Calculations on 24R-SiC [R3m] (-3% biaxial strain in the (0001) plane) with Tersoff (force field) yield a mean atomic volume of 10 Å³ per atom. Measurements on unstrained SiC (24-layer polytype, R3m) find a volume of 10.37 Å³/atom (diffraction).

With PBE+D3, we obtain for fluorite-type SrF2 a mean atomic volume of 17 Å³ per atom. When it is measured, the volume is 15.54 Å³/atom (diffraction).

Calculations on tetragonal Sn2InTaO6 [P4/mmm] with SevenNet-l3i5 (machine-learned potential) yield a mean atomic volume of 14 Å³ per atom.

Calculations on rhombohedral Al2CS [R3m] (-2.4% biaxial strain in the (0001) plane) with MACE-MPA-0 (machine-learned potential) yield a mean atomic volume of 15 Å³ per atom.

Calculations on V2SeS [Pmmn] with PBEsol yield a mean atomic volume of 14 Å³ per atom.

Calculations on orthorhombic Ba2SrTi3O9 [Pmm2] with PBE yield a mean atomic volume of 13 Å³ per atom.

Calculations on trigonal TiNbV2N4 [P3m1] (-1.5% biaxial strain in the (0001) plane) with PBEsol yield a mean atomic volume of 11 Å³ per atom.

Calculations on trigonal CuInO2 [P3m1] with SevenNet-0 (machine-learned potential) yield a mean atomic volume of 14 Å³ per atom. Experiment gives CuInO2 (R-3m) a volume of 13.60 Å³/atom (diffraction).

Calculations on RuFe3C4 [R3] with PET-OMat-S (machine-learned potential) yield a mean atomic volume of 9 Å³ per atom.

With PBEsol, we obtain for In2PAs [P-4m2] a mean atomic volume of 27 Å³ per atom.

Calculations on Zr5MnSb9 [P4/n] with PBE yield a mean atomic volume of 24 Å³ per atom.

With PBEsol, we obtain for tetragonal BaLaAlO4 [I4mm] a mean atomic volume of 13 Å³ per atom.

Calculations on orthorhombic InBi [Pmmn] with PBE+rVV10L yield a mean atomic volume of 30 Å³ per atom. In the lab, InBi (P4/nmm) shows a volume of 29.88 Å³/atom (diffraction).

Calculations on orthorhombic PdHg7 [Pmm2] with PET-OMAD-S (machine-learned potential) yield a mean atomic volume of 23 Å³ per atom.

Calculations on monoclinic ZrTa2C3 [C2/m] (C2/m order with 44% unlike pairs) with PBEsol yield a mean atomic volume of 11 Å³ per atom.

Calculations on 2H-Ag (-3.6% biaxial strain in the (0001) plane) with EAM (force field) yield a mean atomic volume of 16 Å³ per atom. In the lab, unstrained Ag (P63/mmc) shows a volume of 17.81 Å³/atom (diffraction).